Simulation summary

When L12 Ni3Fe (space group Pm-3m) is calculated with PBE, the cell volume per atom is 11.1 Å3/atom. Experimentally, it has a volume of 11.14 Å³/atom (diffraction). When Ag2Cu2ZnCd (space group Imm2) is calculated with PET-OMAD-S (machine-learned potential), the cell volume per atom is 15.8 Å3/atom. We ran WC on Si7C (space group P-43m) and found that its cell volume per atom is 17.4 Å3/atom. When CsRbI2 (space group R-3m) is calculated with MACE-MPA-0 (machine-learned potential), the cell volume per atom is 55.2 Å3/atom. When wurtzite gallium monophosphide (space group P6_3mc) is calculated with LDA, the cell volume per atom is 19.7 Å3/atom. Experimentally, GaP (F-43m) has a volume of 20.24 Å³/atom (diffraction). We ran PBE on ordered Mg0.25Zn0.75O (space group Pm-3m) and found that its cell volume per atom is 10.0 Å3/atom. We ran GFN1-xTB (tight binding) on B3 aluminum monophosphide and found that its cell volume per atom is 21.5 Å3/atom. When LaAu (space group Cmcm) is calculated with r2SCAN, the cell volume per atom is 27.7 Å3/atom. When Sn2GeC3N8 (space group Pm) is calculated with PET-OMat-S+D3(BJ) (machine-learned potential), the cell volume per atom is 10.0 Å3/atom. We ran PET-OMat-S (machine-learned potential) on ZrCuSn2 (space group P4/nmm) and found that its cell volume per atom is 20.4 Å3/atom. When RuCuAl4 (space group R-3m) is calculated with PET-OMat-S (machine-learned potential), the cell volume per atom is 16.6 Å3/atom. When ordered Sn0.5Ge0.5O2 (space group Pnc2) is calculated with PBEsol, the cell volume per atom is 10.6 Å3/atom.